Ti₅O₈ (titanium oxide) (P1) by r²SCAN+U → cell volume per atom 12.0 A^3/atom
TiNbSn2 (R-3m) by r2SCAN → cell volume per atom 20.2 A^3/atom
Tb6CrSbTe (P-6) by r2SCAN → cell volume per atom 28.3 A^3/atom
TiTa₃N₆ (titanium tantalum nitride) (R3) by r2SCAN → cell volume per atom 11.3 A^3/atom
Fe-Ni-Sn compound FeNi₄Sn₄ (P6₃/mmc) by r2SCAN → cell volume per atom 16.2 A^3/atom
Zr-Fe-Sn compound Zr₂Fe₂Sn (P4/mbm) by r2SCAN → cell volume per atom 18.0 A^3/atom
Sr-Mg-Fe compound SrMgFe₂ (I4/mmm) by r2SCAN → cell volume per atom 22.3 A^3/atom
HoMnB4 (Pbam) by r2SCAN → cell volume per atom 9.6 A^3/atom
Fe₂NbSb (iron niobium antimonide) (P3m1) by r²SCAN+rVV10 → cell volume per atom 15.9 A^3/atom
CaMoO₃ (calcium molybdenum oxide) (P1̄) by r2SCAN → cell volume per atom 12.4 A^3/atom [experiment: CaMoO3 (Pnma): volume 11.84 Å³/atom (diffraction)]
BiScTe₃ (bismuth scandium telluride) (R3̄m) by r²SCAN+rVV10 → cell volume per atom 32.7 A^3/atom
Sc₂Ir₂B (scandium iridium boride) (Pmmm) by r2SCAN → cell volume per atom 15.7 A^3/atom
defect chalcopyrite cadmium gallium telluride by HSEsol → cell volume per atom 31.4 A^3/atom [experiment: volume 31.32 Å³/atom (diffraction)]
nitrogen dioxide (R3̄) by rev-vdW-DF2 → cell volume per atom 12.8 A^3/atom [experiment: NO2 (P21/c): volume 13.54 Å³/atom (228 K, diffraction)]
BiGa₃O₆ (bismuth gallium oxide) (C2/m) by r²SCAN+rVV10 → cell volume per atom 12.8 A^3/atom
TaMoO (tantalum molybdenum oxide) (C2) by r2SCAN → cell volume per atom 14.1 A^3/atom
Ag2CdSnTe4 (I-42m) by r²SCAN+rVV10 → cell volume per atom 33.3 A^3/atom
Re₂BrCl₇ (P2/c) by r²SCAN+rVV10 → cell volume per atom 24.4 A^3/atom
Sn2V3S6 (R-3) by r2SCAN → cell volume per atom 20.2 A^3/atom
potassium dithioferrate (C2/c) by r2SCAN → cell volume per atom 25.0 A^3/atom [experiment: volume 24.80 Å³/atom (diffraction)]
Mn₂Si₃O₈ (P222₁) by r2SCAN → cell volume per atom 13.8 A^3/atom
Sc2Zr4Be6Si3B3 (P-62m) by r2SCAN → cell volume per atom 13.2 A^3/atom
HfNb2O5 (Immm) by r2SCAN → cell volume per atom 11.8 A^3/atom
Ca₄MgO₅ (calcium magnesium oxide) (Pmn2₁), non-spin-polarized by r²SCAN+U → cell volume per atom 13.1 A^3/atom
BeAl2SiN4 (I-4) by r2SCAN → cell volume per atom 9.4 A^3/atom
Sr₂ZnI₆ (strontium zinc iodide) (P1̄) by r2SCAN → cell volume per atom 45.5 A^3/atom
Ga4O3 (P21/c) by r2SCAN → cell volume per atom 15.0 A^3/atom
YMg3AsP2 (R3m) by r²SCAN+rVV10 → cell volume per atom 21.0 A^3/atom
Ca₂TiF₆ (calcium titanium fluoride) (P3̄1m) by r²SCAN+U → cell volume per atom 14.3 A^3/atom
ZnAl2SnO5 (C2/m) by r²SCAN+rVV10 → cell volume per atom 11.3 A^3/atom
Au₂CmBr₅ (P1̄) by r²SCAN+rVV10 → cell volume per atom 28.8 A^3/atom
CoInF₇ (cobalt indium fluoride) (Pnma) by r²SCAN+U+rVV10 → cell volume per atom 12.9 A^3/atom